| Compound | Space group | System | Method | Calculated band gap [eV] | experimental value |
|---|---|---|---|---|---|
| Pd6Sc3LuY2 | #71 | - | LDA | 0.00 | - |
| SnPd8Pt2(001) surface | #12 | film thickness 11.9 Å | HSE06 | 0.00 | - |
| ZnTiN2 | Pna21 | (010) surface, 13.0 Å film | HSE06 | 2.97 | - |
| UAs2(100) surface | #129 | film thickness 9.8 Å | LDA | 0.00 | bulk UAs2 (P4/nmm): band gap = 0 eV (a metal, no gap) |